Simulation summary

LDA run on Zn₂SSe (P3m1), neutral vacant Zn site (site 1 of 6), 36-atom host supercell (remark: doubtful) finished: net spin moment of the cell = 0.218 μB, largest spin moment on one atom = 0.049 μB
PBE run on In2PAs (Cm) finished: volume = 27.8 Å³ per atom
PBE run on (001)-oriented Ta₂NbSi₆ surface (C222), 13.2 Å slab finished: surface energy = 2.39 J/m²
PBE run on fergusonite LuTaO₄ (C2/c) finished: lattice constant a = 6.939 Å, lattice constant b = 10.88 Å, lattice constant c = 5.050 Å, density = 9.700 g/cm³, mean distance to the nearest neighbour = 1.968 Å, β of the conventional cell = 131.1 °; vs experiment: LuTaO4 (phase not stated): density = 9.75 g/cm³
MACE-MPA-0 (machine-learned potential) run on Mg2CdZnCu2O6 (Cm) finished: volume = 12.8 Å³ per atom
PBEsol run on spinel Lu₂MnS₄ finished: lattice constant a = 10.75 Å; vs experiment: a = 10.921 Å (diffraction)
WC run on (112̄0)-oriented InGaSbBi surface (R3m), 9.1 Å slab finished: calculated smallest direct gap = 0.554 eV
PBE run on HfS₂, free-standing 2D crystal finished: electron affinity = 5.09 eV
optB88-vdW run on (112̄0)-oriented delafossite AgInO₂ surface, 9.9 Å slab finished: ionization energy = 5.31 eV
r2SCAN run on TaCuAl10 (P-1), neutral Al vacancy (next to 10 Al, 1 Cu and 1 Ta), 36-atom cell finished: density of states within about 0.4 eV of the Fermi level = 0.359 states/eV per atom
PBE run on HfNb₃Al₂C₂ (P3m1), Ta atom occupying a Nb lattice site (site 2 of 3), 1/12 substitution finished: lattice constant a = 3.148 Å, lattice constant c = 14.08 Å, mean distance from the doped site to its 3 nearest neighbours = 2.179 Å, change in volume per atom = -0.072 %
PBE run on GeSn₂N₄ (Pm) (remark: doubtful) finished: hole mass (harmonic mean over directions) = 2.261 m_e